Simulation summary

Lu2O3 (space group R3m) by r²SCAN => average volume per atom 14.2 Å3/atom [observed: Lu2O3 (I213): volume 14.02 Å³/atom (diffraction)]
Ni3SO6 (space group R3) by rev-vdW-DF2+U (remark: not the ground state) => net magnetic moment μ 0.60 μB per atom
Tl<sub>3</sub>Cl<sub>2</sub>Br (space group P-6m2, No. 187) by PBE => lowest optical phonon frequency at Γ (imaginary shown as negative) 20.68 cm⁻¹, relative permittivity ε<sub>r</sub> (electronic contribution, averaged over directions) 4.258
ErAs (erbium arsenide) (space group Fm-3m, No. 225) by PBE => cell parameter a 5.831 Å, volumetric mass density 8.116 g/cm^3, average nearest-neighbor distance ⟨d<sub>NN</sub>⟩ 2.915 Å, shortest interatomic distance involving Er 2.915 Å [observed: a = 5.732 Å]
LiCuS (space group F-43m, No. 216) by PET-OMAD-S (machine-learned potential) (remark: without LO-TO splitting) => ω<sub>max</sub>(Γ) 387 cm⁻¹
rock-salt tin antimonide, under biaxial strain of +2.4% in the (001) plane by r2SCAN+rVV10 (remark: without LO-TO splitting) => ω<sub>max</sub>(Γ) 105 cm⁻¹
HfZr2N3 (space group I4/mmm), -1.6% uniaxial strain along [001] by PBEsol => average volume per atom 11.5 Å3/atom
SrCaMn2Bi4 (space group P4mm), -1.2% uniaxial strain along [100] by PET-OMat-S (machine-learned potential) (remark: not the ground state) => E<sub>strained</sub> − E<sub>unstrained</sub> 0.670 meV per atom, σ (uniaxial, tension positive) -0.601 GPa